1. K2(NO2)(NO3) (Pmc21): HSE06 theoretical electronic band gap 4.0 eV
2. Ba$_{4}$ZrO$_{6}$ (#167): r²SCAN0 formation energy -3.1 eV/atom
3. Gd$_{8}$V$_{7}$O$_{24}$ (#2): r²SCAN+U B$_{0}$ 170 GPa
4. Li6Mg6In6Te17Se (P1): HSEsol cell volume per atom 32 Å³/atom
5. ZrTa$_{11}$Ge$_{24}$ (#21): r2SCAN magnetic moment 0.0 μB per atom
6. BiHf4Zr3O16 (P1): r2SCAN formation energy -3.4 eV/atom
7. KBa$_{3}$ZnTa$_{3}$N$_{8}$ (#14): derived from HSE06, and from the study of doping limits (r²SCAN, against HSE06's band edges) width of the Fermi-level window between the doping limits 0.03 eV
8. Cu$_{4}$Mo$_{5}$O$_{17}$ (#2): r2SCAN cell volume per atom 12 Å³/atom [measured: volume 12.15 Å³/atom (diffraction)]
9. MgRhIn (#216): PBEsol cell volume per atom 20 Å³/atom
10. Y$_{2}$Ir (#225): r2SCAN formation energy -0.7 eV/atom
11. (010)-oriented V$_{48}$Ga$_{15}$BC$_{15}$N surface (#1): r2SCAN surface energy 2.5 J m-2
12. (001)-oriented W$_{2}$Os$_{3}$Ir$_{3}$ surface (#11): RPBE (remark: on (001), next to Os) RPBE activation energy for N$_{2}$ dissociation from the gas phase 1.48 eV, ΔE‡(N$_{2}$* dissociation, RPBE) 1.68 eV, RPBE transition-state energy for N$_{2}$ dissociation 1.48 eV
13. sillimanite (Al$_{2}$SiO$_{5}$) (#62): r2SCAN Debye velocity v$_{D}$ 5.95 km/s, maximum sound velocity over all directions 11.34 km/s, min. single-crystal sound speed (all directions) 4.70 km/s, characteristic acoustic impedance of the polycrystalline material 31.1 MRayl, Cahill's glass limit of the phonon thermal conductivity at 300 K 1.59 W/m-K [measured: mean speed of sound 5.927 km/s (measured elastic constants)]
14. Li2MnN (P6/mmm): r2SCAN mass per unit volume 3.07 g/cm3, energy relative to competing phases 0 meV atom⁻¹, cohesive energy 3.30 eV/atom, N(E$_{F}$) 0.14 per eV per atom
15. Zr19C16As4 (C2/m): r2SCAN mass per unit volume 6.61 g/cm3, energy relative to competing phases 45 meV atom⁻¹, cohesive energy 7.19 eV/atom, N(E$_{F}$) 0.21 per eV per atom
16. (100)-oriented Li$_{2}$V$_{4}$O$_{11}$ surface (#12): r²SCAN+U+rVV10 surface energy 0.3 J m-2
17. MnCoGe (Pnma): r2SCAN mass per unit volume 7.96 g/cm3, energy relative to competing phases 21 meV atom⁻¹, cohesive energy 4.17 eV/atom, N(E$_{F}$) 0.16 per eV per atom
18. WRe$_{3}$C$_{2}$ (#31): r2SCAN magnetic moment 0.0 μB per atom
19. CoRuOsAu$_{2}$Al$_{4}$ (#63): r2SCAN mass per unit volume 11.32 g/cm3, energy relative to competing phases 16 meV atom⁻¹, cohesive energy 4.98 eV/atom, N(E$_{F}$) 0.24 per eV per atom
20. ZnInAsTe (Cc): r²SCAN+rVV10 B$_{0}$ 55 GPa
21. MgTa$_{4}$C$_{5}$ (#87): r2SCAN mass per unit volume 12.12 g/cm3, energy relative to competing phases 10 meV atom⁻¹, cohesive energy 7.70 eV/atom, N(E$_{F}$) 0.21 per eV per atom
22. IrAsSe (#148): r²SCAN+rVV10 formation energy -0.6 eV/atom
23. MgGa$_{3}$Ru$_{4}$(BO$_{3}$)$_{8}$ (#148): r2SCAN mass per unit volume 5.14 g/cm3, energy relative to competing phases 46 meV atom⁻¹, cohesive energy 5.92 eV/atom, N(E$_{F}$) 0.17 per eV per atom
24. ordered In$_{1.5}$Al$_{0.5}$O$_{3}$ (#62): the study of doping limits (r²SCAN, against HSE06's band edges) p-type pinning energy relative to the VBM 1.07 eV, n-type doping limit below the conduction band minimum -1.26 eV
25. Cs$_{2}$Ir$_{3}$Sb$_{3}$ (#193): HSE06 theoretical E$_{g}$ (direct) 1.20 eV
26. NaAcTeSe (R3m), (10-17) surface: r²SCAN+rVV10 surface energy 0.5 J m-2
27. CuBeAlSiPN$_{5}$ (#20): DD-r²SCANH with spin-orbit coupling lowest direct band-to-band transition energy minus band gap in DD-r2SCANH 0.31 eV
28. LiBiTeSe (R3m): r²SCAN+rVV10 cell volume per atom 27 Å³/atom
29. Co$_{3}$Sb$_{4}$O$_{6}$F$_{6}$ (#146): r²SCAN+U mass per unit volume 5.31 g/cm3, energy relative to competing phases -7 meV atom⁻¹
30. (10-10)-oriented Zn$_{2}$Mo$_{3}$O$_{8}$ surface (#186), slab: large: the study of adsorption in HSE06 (starting from r²SCAN+rVV10's structures) CO adsorption energy (HSE06) -0.47 eV
31. LiLa$_{4}$Zn$_{3}$ (#139): r2SCAN G-modulus 22 GPa, elastic modulus 57 GPa
32. Hf$_{4}$Nb$_{6}$InSn$_{4}$C$_{8}$ (#10): r2SCAN B$_{0}$ 111 GPa